Simulation summary

Task: estimate the PBE result for the (010) InScN2 surface in C2/m (t_film = 6.5 Å).
Answer: calculated lowest direct bandgap 0.365 eV

Task: estimate the optB88-vdW result for an ultrathin sheet of Hf2SSe3 in C2/m (2 layers thick).
Answer: calculated lowest direct bandgap 0.687 eV
In experiments on bulk Hf2SSe3 (alloy, P-3m1), the band gap is 1.35 eV (300 K, optical absorption edge).

Q: What does PBE give for CuLaOS in P-6m2?
A: The calculated lowest direct bandgap is 0.147 eV.
In experiments on CuLaOS (P4/nmm), the band gap is 3.1 eV (298 K).

Task: estimate the r2SCAN+rVV10 result for an ultrathin sheet of Mo2TeS3 in Cm (2 layers thick).
Answer: calculated lowest direct bandgap 0.765 eV

Q: What does r2SCAN+rVV10 give for Bi2Sb2S3Te3 in Cm?
A: The calculated lowest direct bandgap is 0.171 eV.

Task: estimate the LDA result for an ultrathin sheet of SnP2S6 in R3 (2 layers thick).
Answer: calculated lowest direct bandgap 1.149 eV

Task: estimate the PBEsol result for a film with its surfaces parallel to the (10-10) planes of SnKAs (~7 Å thick).
Answer: calculated lowest direct bandgap 0.638 eV

Q: What does HSE06@PBE give for the (110) surface of chalcopyrite AgInS2 in I-42d (6.3 Å film)?
A: The calculated lowest direct bandgap is 2.463 eV.
When bulk AgInS2 (chalcopyrite, I-42d) is measured, the band gap is 1.9 eV (298 K, low-temperature form).

Task: estimate the PBE+D3 result for the (11-20) InN surface (t_film = 9.0 Å).
Answer: calculated lowest direct bandgap 0.418 eV
Experiment gives bulk InN (wurtzite, P63mc) a band gap of 0.7 eV (298 K, approximate).

Task: estimate the HSE06@PBE result for the (110) rock-salt MgS surface in Fm-3m (t_film = 7.3 Å).
Answer: calculated lowest direct bandgap 2.849 eV

Q: What does HSEsol give for a (100) film of Ba2SnPbO6 (about 9 Å thick, with S for the outermost O)?
A: The calculated lowest direct bandgap is 1.072 eV.

Task: estimate the PBEsol+D3 result for the (100) surface of CaCdF4 in Pmmn (5.8 Å film).
Answer: calculated lowest direct bandgap 3.773 eV

Task: estimate the HSE06@PBE result for the (100) alpha-cristobalite-like CO2 surface (t_film = 4.0 Å).
Answer: calculated lowest direct bandgap 6.922 eV

Q: What does HSE06 give for the (100) surface of Sc2O3 in C2/m (11.3 Å film)?
A: The calculated lowest direct bandgap is 5.481 eV.
As measured, bulk Sc2O3 (Ia-3) has a band gap of 6.0 eV (approximate).

Q: What does PBEsol give for the (111) SnCs2I6 double perovskite surface (t_film = 13.9 Å)?
A: The calculated lowest direct bandgap is 0.438 eV.

Q: What does PBE0@PBE give for the (11-20) wurtzite CdS surface in P6_3mc (t_film = 8.4 Å)?
A: The calculated lowest direct bandgap is 3.432 eV.
In the lab, bulk CdS (P63mc) shows a band gap of 2.4 eV (295 K).